Computed values

[DFT (PBE)] Cs4SnS4 in P-43m (remark: without LO-TO splitting): highest zone-center phonon = 308 cm⁻¹
[PET-OMat-S (machine-learned potential)] NiCu4Al2 in R3m (remark: without LO-TO splitting): highest zone-center phonon = 339 cm⁻¹
[PET-OMat-S (machine-learned potential)] LaYB8C4 in I4/mmm (remark: without LO-TO splitting): highest zone-center phonon = 1360 cm⁻¹
[PBE+D3] ZnTe in F-43m (remark: without LO-TO splitting): highest zone-center phonon = 180 cm⁻¹; vs measured: highest zone-centre phonon 177 cm⁻¹ (zinc blende, single crystal, 300 K, off-resonance Raman)
[MACE-MPA-0 (machine-learned potential)] BaPb2Zr3O9 in Amm2 (remark: without LO-TO splitting): highest zone-center phonon = 719 cm⁻¹
[PBE+D3(BJ)] trigonal Te, -1% biaxial strain in the (0001) plane (remark: without LO-TO splitting): highest zone-center phonon = 125 cm⁻¹; vs measured: unstrained Te (hexagonal (trigonal) tellurium, P3121): highest zone-centre phonon 141.1 cm⁻¹ (Raman)
[DFT (PBE)] AlBNAs in R3m (remark: without LO-TO splitting): highest zone-center phonon = 839 cm⁻¹
[MACE-MPA-0 (machine-learned potential)] Cu3Sn in P6_3/mmc, +3% uniaxial strain along [1-100] (remark: without LO-TO splitting): highest zone-center phonon = 196 cm⁻¹
[DFT-LDA] ZnO in P4/nmm (remark: without LO-TO splitting): highest zone-center phonon = 599 cm⁻¹; vs measured: ZnO (P63mc): highest zone-centre phonon 552 cm⁻¹ (the silent B1 mode, at 10 K, by inelastic neutron scattering, on a single crystal)
[DFT (PBEsol)] BaSrTi2O6 in Cm, -2% biaxial strain in the (001) plane (remark: without LO-TO splitting): highest zone-center phonon = 767 cm⁻¹
[DFT (PBE)] C2Si in P3m1, -3.6% biaxial strain in the (0001) plane, other dimensions held (remark: without LO-TO splitting): highest zone-center phonon = 1142 cm⁻¹
[DFT-LDA] TiSn2SSe5 in P3m1 (remark: without LO-TO splitting): highest zone-center phonon = 323 cm⁻¹
[GFN1-xTB (tight binding)] GaB5N5P in Cm (remark: without LO-TO splitting): highest zone-center phonon = 1327 cm⁻¹
[DFT (PBEsol)] W3MoO12 in P4 (remark: without LO-TO splitting): highest zone-center phonon = 1050 cm⁻¹
[DFT-LDA] fluorite-type CoSi2 in Fm-3m, +4.5% shear strain between [001] and [110] (remark: without LO-TO splitting): highest zone-center phonon = 360 cm⁻¹
[DFT (PBEsol)] InAl2P2As in Imm2 (remark: without LO-TO splitting): highest zone-center phonon = 429 cm⁻¹
[DFT-LDA] SnSi7 in P-43m, -1% biaxial strain in the (001) plane (remark: without LO-TO splitting): highest zone-center phonon = 492 cm⁻¹
[SevenNet-0 (machine-learned potential)] SbNbSe4 in Cmmm (remark: without LO-TO splitting): highest zone-center phonon = 219 cm⁻¹
[EAM (force field)] Fe2PtNi in Cmmm (remark: without LO-TO splitting): highest zone-center phonon = 270 cm⁻¹
[PET-MAD-S 1.6 (machine-learned potential)] In2AlP2Sb in I-4m2, on the lattice of In2AlAs2Sb (remark: without LO-TO splitting): highest zone-center phonon = 361 cm⁻¹
[MACE-MPA-0 (machine-learned potential)] ScInO3 in Cm (remark: without LO-TO splitting): highest zone-center phonon = 627 cm⁻¹
[MACE-MPA-0 (machine-learned potential)] Ge4N4OS in Cm (remark: without LO-TO splitting): highest zone-center phonon = 758 cm⁻¹
[MACE-MPA-0 (machine-learned potential)] PtIrSi2 in Pmn21 (remark: without LO-TO splitting): highest zone-center phonon = 407 cm⁻¹
[DFT (PBEsol)] HgCd3S3Se in P3m1 (remark: without LO-TO splitting): highest zone-center phonon = 288 cm⁻¹